Simulation summary

[r2SCAN+SOC] V2WSi6 [C222], ε_[001] = -1%, uniaxial: mean atomic volume = 12.7 A^3/atom
[DFT-PBEsol] ordered Mg0.5Zn0.5S [P-4m2]: mean atomic volume = 20.8 A^3/atom
[DFT (r2SCAN)] Mg2In2O5 [P63/mmc]: mean atomic volume = 13.0 A^3/atom
[DFT-PBEsol] MgY2Zn2Cd2 [P-1], P-1 order with 29% unlike pairs: mean atomic volume = 21.4 A^3/atom
[r2SCAN+rVV10] Mn3Ir [P63/mmc]: mean atomic volume = 11.3 A^3/atom
[r2SCAN+rVV10] SnZnSSe [P3m1], under biaxial strain of +1% in the (0001) plane: mean atomic volume = 25.9 A^3/atom
[DFT-PBEsol] Cu2FeGeSe4 [Pmn21] (remark: not the ground state): mean atomic volume = 21.1 A^3/atom
[SevenNet-l3i5 (machine-learned potential)] LuHfZr2N4 [P2/m]: mean atomic volume = 12.3 A^3/atom
[DFT-PBEsol] Sr3Cu2Zn2As4 [P-3m1], under biaxial strain of +1.2% in the (0001) plane: mean atomic volume = 22.2 A^3/atom
[hybrid DFT (HSE06)] NaSrSb [P63/mmc]: mean atomic volume = 31.8 A^3/atom
[DFT-PBEsol] MoPt4 [R-3m]: mean atomic volume = 15.0 A^3/atom
[hybrid DFT (HSE06)] Mg3Nb6O11 [P-3m1]: mean atomic volume = 11.7 A^3/atom; vs experimental value: volume 11.80 Å³/atom (diffraction)
[DFT (r2SCAN)] Tl2NaSmCl6 [Fm-3m]: mean atomic volume = 30.1 A^3/atom
[SevenNet-0 (machine-learned potential)] CSi5 [R32], -0.5% biaxial strain in the (0001) plane: mean atomic volume = 16.3 A^3/atom
[HISS] HfNb6C2N5 [Imm2]: mean atomic volume = 10.8 A^3/atom
[DFT (r2SCAN)] SmNiSi [I41md]: mean atomic volume = 19.3 A^3/atom
[DFT-PBEsol] WNi5Al4 [P4/mmm]: mean atomic volume = 11.9 A^3/atom
[DFT (r2SCAN)] NiPt [Amm2], ε_[001] = +0.5%, uniaxial: mean atomic volume = 13.3 A^3/atom
[DFT-PBEsol] NaGdO2 [R-3m]: mean atomic volume = 14.2 A^3/atom; vs experimental value: NaGdO2 (I41/amd): volume 14.28 Å³/atom (diffraction)
[DFT-PBEsol] Co2As [I4/mmm]: mean atomic volume = 12.5 A^3/atom; vs experimental value: Co2As (P-62m): volume 12.40 Å³/atom (diffraction)
[DFT-PBEsol] Zr2VAl3 [R-3m], alternating spin-up and spin-down (0001) planes: mean atomic volume = 17.3 A^3/atom
[hybrid DFT (HSE06)] TaTi3SiC2 [Cmcm]: mean atomic volume = 12.7 A^3/atom
[DFT-PBEsol] Ti2FePdSb2 [I-42d], under 10 GPa: mean atomic volume = 16.8 A^3/atom
[DFT-PBEsol] LiAl2B6 [P6/mmm]: mean atomic volume = 8.3 A^3/atom